Simulation summary

GGA-PBEsol predicts that RbNa₂AsF₆ in #225 has a theoretical smallest direct gap of 3.168 eV. HSE06@PBE predicts that Zr₂BaSrO₆ in #123 has a theoretical smallest direct gap of 5.429 eV. HSEsol predicts that ZnPb₃S₄ in #25 has a theoretical smallest direct gap of 0.984 eV. r2SCAN+D3(BJ) gives ZrP₂O₆H₂ in #164 ((0001) plane strained biaxially by -1.6%) a theoretical smallest direct gap of 5.091 eV. evGW0@r2SCAN predicts that I2Br in C2 (+1% uniaxial strain along [100]) (remark: doubtful: the step to a band edge, which was taken from another method's bands, may not hold here) has a theoretical smallest direct gap of 3.071 eV. DD-RSH-CAM predicts that ZrCu₂O₃ in #11 has a theoretical smallest direct gap of 3.676 eV. HSE gives K2Cu2TiSe4 in C222 a theoretical smallest direct gap of 2.451 eV and a median energy of the optical transitions of 6.117 eV. HSE predicts that ZnBeO₂ in #122 has a theoretical smallest direct gap of 4.569 eV. HSE gives ZnCd₅SSe₅ in #156 ((0001) plane strained biaxially by -3%) a theoretical smallest direct gap of 1.447 eV, a hole mass (harmonic mean over directions) of 0.340 m_e and a mean in-plane stress, positive in tension of -2.731 GPa. DD-RSH-CAM gives CdMgSe₂ in #122 a theoretical smallest direct gap of 2.951 eV. r²SCAN gives Li₃RbS₂ in #12 ((100) plane strained biaxially by +2.25%) a theoretical smallest direct gap of 3.671 eV. HSE predicts that MgAg₂Sr₂O₂Se₂ in #139 has a theoretical smallest direct gap of 1.915 eV. GGA-PBEsol predicts that WZ InP ((10-10) plane strained biaxially by -2.4%) has a theoretical smallest direct gap of 0.703 eV. When InP (P63mc) is measured, the band gap is 1.42 eV (nanostructure, 300 K, photoluminescence). DD-RSH-CAM gives NaBaZnSb in F-43m a theoretical smallest direct gap of 1.050 eV. HSE gives AlIn₄P₄Sb in #44 ((001) plane strained biaxially by -1.5%) a theoretical smallest direct gap of 0.981 eV and a median energy of the optical transitions of 4.652 eV. ωB97X gives AuRbF₆ in #166 a theoretical smallest direct gap of 9.841 eV. HSE predicts that GaAlIn₂S₄ in #1 has a theoretical smallest direct gap of 1.263 eV and a median energy of the optical transitions of 4.104 eV. GGA-PBEsol gives rhombohedral perovskite NbKO₃ a theoretical smallest direct gap of 2.998 eV. r²SCAN predicts that C₆H₁₀N₄O in #2 (at 1 gigapascals) has a theoretical smallest direct gap of 4.249 eV. r2SCANh predicts that CBrAs in #160 has a theoretical smallest direct gap of 4.016 eV. N12 predicts that Ga₄InP₃Sb₂ in #44 (remark: doubtful: the gap is so narrow that the bands may be crossed or inverted) has a theoretical smallest direct gap of 0.163 eV. r²SCAN predicts that Na2O in Fd-3m (+2% biaxial strain in the (111) plane, other dimensions held) has a theoretical smallest direct gap of 1.502 eV. rSCAN gives Ga₂ZnO₄ in #63 a theoretical smallest direct gap of 2.634 eV. HLE16 predicts that Ag4TeO4S in P213 has a theoretical smallest direct gap of 1.762 eV. DFT-LDA gives CdClI in #11 a theoretical smallest direct gap of 2.100 eV. B1WC gives Al₅GaSbAs₅ in #25 (under +3% shear between [100] and [010]) a theoretical smallest direct gap of 1.694 eV. HSE06+D3(BJ) gives CsSrH3 in Pm-3m a theoretical smallest direct gap of 3.865 eV. AM05 predicts that Ge₅Si₂ in #160 (at 4.5 gigapascals) has a theoretical smallest direct gap of 0.625 eV. GW (G0W0@r2SCAN) gives stannite Cu2ZnSiTe4 in I-42m (+1.5% biaxial strain in the (110) plane) a theoretical smallest direct gap of 0.876 eV. In the lab, unstrained Cu2ZnSiTe4 (stannite, I-42m) shows a band gap of 1.47 eV (300 K, direct). HSE gives KCN in #9 (at 0.5 gigapascals) a theoretical smallest direct gap of 6.974 eV. DD-r2SCANH gives C₃H₉ISn in #11 (at 4.5 gigapascals) (remark: doubtful: the cells may differ in a second way, such as a distortion that only some of them made, so their differences needn't come from the stated change) a theoretical smallest direct gap of 5.589 eV. HSEsol gives Mg₄SiGe₃P₂As₆ in #1 (uniaxial strain ∥ [001]: +1.5%) a theoretical smallest direct gap of 1.749 eV.